Ge2Sb2Se5 [Cm] | PBE | energy of formation: -0.21 eV/atom
Cu2Sc3GaO8 [R-3m] | r2SCAN | largest spin moment on one atom: 0.686 μB
CrNi3 [R-3m] | PBE | volume: 11.0 Å³/atom
HfZrS4 [P-3m1], on the lattice of HfTiS4 | GW (G0W0@LDA) | computed smallest direct gap: 2.093 eV
CsPbBr2I [P4/mmm] | PBEsol | lowest optical phonon at the zone centre (negative if imaginary): -29.59 cm⁻¹
Rb2AgBiCl6 [P4/mmm] | PET-MAD-S 1.6 (machine-learned potential) | shear modulus (Hill average): 8.31 GPa | Young's modulus (Hill average): 22.39 GPa | elastic constant C11: 62.89 GPa | elastic constant C12: 15.27 GPa | elastic constant C13: 10.98 GPa | elastic constant C33: 32.36 GPa
H2CdO2 [Cm], +1% uniaxial strain along [100] | LDA | volume: 9.4 Å³/atom; vs lab value: unstrained H2CdO2 (Cm): volume 9.85 Å³/atom (diffraction)
Fe5Co3Pt2 [P4/mmm] | r2SCAN (remark: doubtful: it includes the strain energy of another functional's geometry) | energy of formation: -0.24 eV/atom
TiRuO4 [P-421m], uniaxially strained by +1% along [001] | AM05 | density of states within about 0.4 eV of the Fermi level: 0.535 states/eV per atom
TaWC2 [P4/mmm], +2.4% (100) biaxial strain | r2SCAN | volume: 11.1 Å³/atom
CuAu-ordered GaAlAs2 | PET-OMat-S (machine-learned potential) | lowest optical phonon at the zone centre (negative if imaginary): 85.93 cm⁻¹
Cu2O [R-3m], uniaxially strained by +2.4% along [1-100] | HSE06 | computed smallest direct gap: 2.651 eV; vs lab value: unstrained Cu2O (Pn-3m): band gap 2.2 eV (0 K)
V3AgZn8 [P4/mmm] | MACE-MPA-0 (machine-learned potential) | volume: 14.5 Å³/atom
K6O2BrI [P4/mmm] | SevenNet-0 (machine-learned potential) | shear modulus (Hill average): 12.93 GPa | Young's modulus (Hill average): 31.84 GPa | elastic constant C11: 40.27 GPa | elastic constant C12: 9.67 GPa | elastic constant C13: 9.41 GPa | elastic constant C33: 40.46 GPa
Rh2NiCu2 [Immm] | SevenNet-0 (machine-learned potential) | shear modulus (Hill average): 55.28 GPa | Young's modulus (Hill average): 151.8 GPa | Poisson's ratio (Hill average): 0.373 | longitudinal speed of sound in a polycrystal: 5.181 km/s | transverse speed of sound in a polycrystal: 2.328 km/s | elastic Debye temperature: 334.6 K
LuAgH2F2 [R3m] | LDA (remark: doubtful) | mean electron mass: 0.49 m_e
indite (FeIn2S4), AFM, alternating (001) planes | LDA | net moment: 0.00 μB/atom
HfZr2TaMo2 [Imm2], +3% (001) biaxial strain | SevenNet-l3i5 (machine-learned potential) | energy relative to the unstrained cell: 16.15 meV/atom | mean in-plane stress, positive in tension: 4.061 GPa
AlB3N2P2 [P-6m2] | r2SCAN+rVV10 | hole mass (harmonic mean over directions): 0.220 m_e
TiNiAl2 [I4/mmm], +4.5% uniaxial strain along [001] | BLYP | density of states within about 0.2 eV of the Fermi level: 0.905 states/eV per atom | mean Fermi velocity: 2.421 10⁵ m/s | spin polarisation near the Fermi level: 13.66 % | largest spin moment on one atom: 0.953 μB
Lu2ScAlO6 [R-3], R-3 atomic arrangement with 36% mixed pairs | MACE-MPA-0 (machine-learned potential) | energy of formation: -3.52 eV/atom
HfGeZr2Se8 [P-42m] | SevenNet-l3i5 (machine-learned potential) | energy of formation: -0.88 eV/atom
4H-ZnS [P63mc] | PBEsol | lattice constant a: 3.788 Å | lattice constant c: 12.40 Å | density: 4.199 g/cm³ | mean distance to the nearest neighbour: 2.321 Å; vs lab value: a = 3.81, c = 12.45 Å (4H); ZnS (wurtzite, P63mc): density 4.1 g/cm³ (synthetic)
GeSi2N4 [R3m], uniaxially strained by -2.4% along [1-100] | PBE (remark: doubtful) | hole mass (harmonic mean over directions): 0.814 m_e | energy relative to the unstrained cell: 9.095 meV/atom